| compound | symmetry | case | functional | remark | V/N [Å³ per atom] | lab value |
|---|---|---|---|---|---|---|
| tetragonal K2 S4 Si1 Zn1 | I-4 | - | optB88-vdW | - | 24.3 | - |
| hexagonal NaLi5 intermetallic | P-62m | - | LDA | - | 21.5 | - |
| monoclinic Au2 Hg1 S3 Si1 Te1 | Cm | +0.75% equibiaxial strain in (001) | r²SCAN | - | 25.5 | - |
| trigonal Hf1 Se1 Te1 | P3m1 | pressurized to 1.5 GPa | r2SCAN+rVV10 | - | 26.8 | - |
| cubic lithium cobalt silicide (LiCo2Si) | Fm-3m | - | r²SCAN | - | 9.9 | - |
| tetragonal Hf2ZrRh intermetallic | P4/mmm | +0.8% [110] uniaxial strain | HSE | - | 19.9 | - |
| tetragonal Ca1 F1 H2 Rb1 | P4/mmm | - | GGA-PBEsol | - | 17.7 | - |
| tetragonal Ga2 N1 P1 | P-4m2 | - | GGA-PBEsol | - | 15.3 | - |
| cubic lanthanum gallium carbide (La3GaC) | Pm-3m | - | r²SCAN | - | 27.9 | - |
| tetragonal Ge1 Mg1 P2 | I-42d | - | MACE-MPA-0 (machine-learned potential) | - | 22.3 | - |
| SrLaAgSeTe2 | Cmcm | - | HISS+SOC | - | 30.9 | - |
| Be3Hg2ZnS6 | P3m1 | -2.4% biaxial strain in the (0001) plane | sX-LDA | - | 17.7 | - |
| LaZnAs | Cmcm | - | GGA-PBEsol | - | 21.7 | - |
| cubic vanadium cobalt telluride (VCo3Te4) | P-43m | - | LDA | - | 20.5 | - |
| tetragonal Cu2 Ge1 La1 Si1 | I4mm | - | AM05 | - | 17.1 | - |
| orthorhombic gallium aluminum nitride (GaAl4N5) | Immm | +1.5% [010] uniaxial strain | PET-OMat-S (machine-learned potential) | - | 8.7 | - |
| rhombohedral Hg4 Mg1 Se2 Te3 | R3m | - | AM05 | - | 32.5 | - |
| tetragonal molybdenum tungsten oxide (MoWO6) | P4/n | - | AM05 | - | 13.4 | - |
| β-CuCNS | P6_3mc | - | PBEsol+D3 | - | 16.5 | CuCNS (Pbca): volume = 16.53 Å³/atom (diffraction) |
| TlSbTe2 | R3m | - | PET-OMat-S (machine-learned potential) | - | 35.3 | TlSbTe2 (R-3m): volume = 32.93 Å³/atom (diffraction) |
| rhombohedral V3Nb3Pt2 intermetallic | R32 | - | r²SCAN | - | 15.5 | - |
| HfPb2GeO8 | Imm2 | - | GGA-PBEsol | - | 12.5 | - |
| HfSiO4 | I41/amd | +2% biaxial strain in the (100) plane | WC | - | 11.0 | unstrained HfSiO4 (I41/amd): volume = 10.73 Å³/atom (diffraction) |
| monoclinic Ga2 In2 S2 Se1 Te1 | Pm | - | r²SCAN | doubtful: it relaxed to a cell whose proportions differ from the given one's by over 8% | 26.7 | - |